HSE06 predicts that O3 Pr1 Sm1 [P3m1] has a highest spin magnetic moment among all atomic sites of 4.890 μ_B. r²SCAN predicts that Ca1 Na1 O4 V1 [Cmcm] has a magnetic moment per atom of 0.00 μB per atom. LDA gives InGa2AlAs4 [Cm] a ΔEf of -0.30 eV atom⁻¹. HSE06 predicts that selenium [P3₁21] has a computed min. direct gap of 1.179 eV. When it is measured, the smallest direct gap is 1.95 eV (at an unstated temperature). GGA-PBEsol predicts that Al1 O3 Sb1 [R3m] has a ΔEf of -2.19 eV atom⁻¹. GGA-PBE gives an atomically thin sheet of S1 Se3 Sn1 Ti1 (-1% uniaxial strain along a shortest lattice vector) (remark: without LO-TO splitting) a highest phonon wavenumber at q = 0 (without LO–TO splitting) of 338 cm-1. r²SCAN predicts that 4H-germanium [P6₃/mmc] (+1.8% shear strain between [1-100] and [11-20]) has a total energy per atom referenced to zero strain of 1.236 meV per atom and a τ of 1.025 GPa. PET-OMAD-S (machine-learned potential) gives As1 Cl1 Cs1 La1 [R3m] a compression modulus of 27 GPa. GGA-PBEsol gives C6 Ta2 V1 W3 [Cm] a DOS within ~0.4 eV of EF of 0.534 states/eV per atom. GGA-PBEsol predicts that trigonal yttrium oxyfluoride has a volume of 12.9 Å³/atom. Measurements on it find a volume of 13.10 Å³/atom (diffraction). TPSS gives Ag1 Pd1 Sn8 [C222] a computed energy gap of 0.00 eV. PET-OMat-S (machine-learned potential) predicts that C1 Ge5 Si2 [P3m1] (-0.5% biaxial strain in the (0001) plane) has a volume of 19.7 Å³/atom. GGA-PBE gives DyNi3Ga2 [P-62m] a volume of 15.1 Å³/atom. GGA-PBEsol gives wurtzite GaN [P63mc] (+3% biaxial strain in the (11-20) plane, other dimensions held) a computed min. direct gap of 1.363 eV. Measurements on unstrained GaN (wurtzite, P63mc) find a band gap of 3.4 eV (at Γ). PET-OMAD-S+D3(BJ) (machine-learned potential) predicts that Ga7P4As2Sb [R3m] (+1.5% uniaxial strain along [0001]) has a volume of 21.4 Å³/atom. PBE+D3(BJ) gives ordered InSe₀.₅S₀.₅ [R3m] (+2.25% biaxial strain in the (0001) plane) (remark: doubtful: the gap is so narrow that the bands may be crossed or inverted) a computed energy gap of 0.11 eV.